DFT results

We ran HSE06@PBE on a (0001) slab of LuInO3 (lutetium indium oxide) in R-3 (9.8 Å film) and found that its ionisation energy is 5.12 eV. When neutral sulfur on the zirconium site in a sheet of ZrS2 (zirconium sulfide) (under -0.75% of biaxial strain in its plane, 36-atom cell) is calculated with hybrid DFT (HSE06), the calculated width of the largest electronic gap close to EF is 2.063 eV and the calculated energy of the lowest unoccupied state relative to the highest occupied state is 2.063 eV. We ran hybrid DFT (HSE06) on a neutral indium vacancy (site 5 of 7) in ordered In0.875Ga0.125N in P3m1 (48-atom cell) and found that its total magnetization of the cell is 3 Bohr magnetons and its max. atomic spin moment ms is 0.543 Bohr magnetons. When tantalum-site vanadium (site 1 of 5) in Ta5NbC3 (tantalum niobium carbide) in Cm (5% V) is calculated with DFT (LDA), the density of states within about 0.4 eV of the Fermi energy is 0.350 states/eV per atom. We ran DFT-PBE on a (001) slab of KNiS2 (potassium nickel sulfide) in C2/c (10.2 Å film) and found that its density of states within about 0.2 eV of the Fermi energy is 0.801 states/eV per atom. When PbZrO3 (lead zirconium oxide) in P4mm is calculated with DFT (r2SCAN), the volume per atom is 14.6 Å³/atom. In the lab, PbZrO3 (Pbam) shows a volume of 14.25 Å³/atom (300 K, diffraction). When MgPb4SnSe5S in Pm is calculated with HSE06@PBE, the calculated E_gap is 0.45 eV. We ran rev-vdW-DF2 on neutral germanium on the antimony site in ScGe2SbTe5 in P3m1 (36-atom cell) and found that its average outward relaxation of the first-neighbor shell around the defect is -0.055 Å and its maximum change in position of a host atom is 0.102 Å. We ran DFT-PBEsol on Ba4BiSb (barium bismuth antimonide) in I4mm and found that its unit-cell edge length a is 5.183 Å, its c is 18.93 Å, its mass per unit volume is 5.748 g/cm^3, its average distance from each atom to its closest neighbor is 3.545 Å and its Ba–neighbour distance averaged over the 5 closest atoms is 3.675 Å. When GaBAl4N6 in Cm is calculated with DFT-PBE, the Ga–neighbour distance averaged over the 4 closest atoms is 1.921 Å and the B–neighbour distance averaged over the 4 closest atoms is 1.711 Å. We ran DFT-PBEsol on TiGe2O6(001) surface in C2 (5.8 Å film) and found that its surface energy is 1.47 J/m2. We ran hybrid DFT (HSE06) on the (10-10) surface of Sc2InGaO6 in P-3m1 (11.7 Å film) and found that its electron affinity (EA) is 2.93 eV. We ran DFT (LDA) on Co2NiSi6 (cobalt nickel silicide) in P-3m1 and found that its density of states within about 0.4 eV of the Fermi energy is 0.235 states/eV per atom. When a neutral Sb-on-In antisite (next to 2 P and 2 Sb) in In4PSb3 in P-4m2 (32-atom cell, from the pure elements) is calculated with DFT (LDA) (remark: doubtful: it includes the strain energy of another functional's geometry), the E_f is 1.38 eV. When ordered SnS0.5Se0.5(11-20) surface in R-3m (4.1 Å film) is calculated with DFT (r2SCAN) (remark: doubtful: it includes the strain energy of another functional's geometry), the surface energy is 0.09 J/m2. We ran DFT-PBEsol on Ta2NbTe6 in C2/m (remark: without LO-TO splitting) and found that its ω_max(Γ) is 247 cm^-1. When the Sc-Os compound ScOs2 in P6_3/mmc is calculated with optB86b-vdW, the density of states within about 0.4 eV of the Fermi energy is 0.911 states/eV per atom. When a sheet of TiZrNTe2 in R3m (3 layers) is calculated with DFT (r2SCAN) (remark: doubtful), the WF is 4.47 eV. We ran DFT (r2SCAN) on LiAgSnSb2 (lithium silver tin antimonide) in P-4m2 and found that its density of states within about 0.4 eV of the Fermi energy is 0.167 states/eV per atom. When ordered WSe1.5Te0.5 in C2/m is calculated with PBE+D3(BJ), the volume per atom is 21.0 Å³/atom. We ran EAM (force field) on PtAg3Cu4 in R3m and found that its incompressibility is 123 GPa. When a neutral gallium vacancy in ordered Mo3Ga0.5Al0.5 in Pm-3 (32-atom cell, from the pure elements) is calculated with DFT-PBEsol, the E_f is 3.72 eV. When the (010) surface of Pd2SiGe in Pmc21 (12.3 Å film) is calculated with DFT (r2SCAN), the WF is 4.32 eV. We ran DFT-PBE on a neutral Sc vacancy (site 3 of 3) in Y2Sc5N7 in R-3m (42-atom cell) (remark: doubtful: the moment doesn't fit the electron count, so bands are partly filled on this k-mesh) and found that its total magnetization of the cell is 1.811 Bohr magnetons and its max. atomic spin moment ms is 0.243 Bohr magnetons. When phosphorus-site silicon in BP in I-4m2 (under +1.6% of biaxial strain in the (001) plane, 1 in 16) is calculated with DFT-PBE, the calculated width of the largest electronic gap close to EF is 0.836 eV and the calculated energy of the lowest unoccupied state relative to the highest occupied state is 0.000 eV. Experimentally, undoped BP (F-43m) has a band gap of 2.0 eV (300 K). We ran AM05 on a neutral lithium vacancy (site 1 of 2) in Li2TaNbO6 (lithium tantalum niobium oxide) in R3 (40-atom cell) and found that its calculated width of the largest electronic gap close to EF is 4.046 eV and its calculated energy of the lowest unoccupied state relative to the highest occupied state is 0.000 eV. We ran r2SCAN+rVV10 on the (100) surface of RuNiGe2 in P21 (9.5 Å film) and found that its WF is 4.50 eV. We ran AM05 on LaNiBN in P4/nmm and found that its density of states within about 0.4 eV of the Fermi energy is 0.402 states/eV per atom. When ordered InP0.5As0.5(11-20) surface in R3m (6.4 Å film) is calculated with SevenNet-l3i5+D3(BJ) (machine-learned potential), the surface energy is 0.72 J/m2. We ran BLYP on a two-dimensional structure of GeSb2Te4 (remark: doubtful) and found that its electron affinity (EA) is 3.82 eV. When Ta2O5 in Cmmm is calculated with DFT-PBEsol (remark: doubtful: it includes the strain energy of another functional's geometry), the heat of formation is -2.90 eV/atom. In experiments on Ta2O5 (β, orthorhombic), the formation enthalpy is -2047.3 kJ/mol. We ran DFT (LDA) on a two-dimensional structure of InS (indium sulfide) and found that its electron affinity (EA) is 4.76 eV.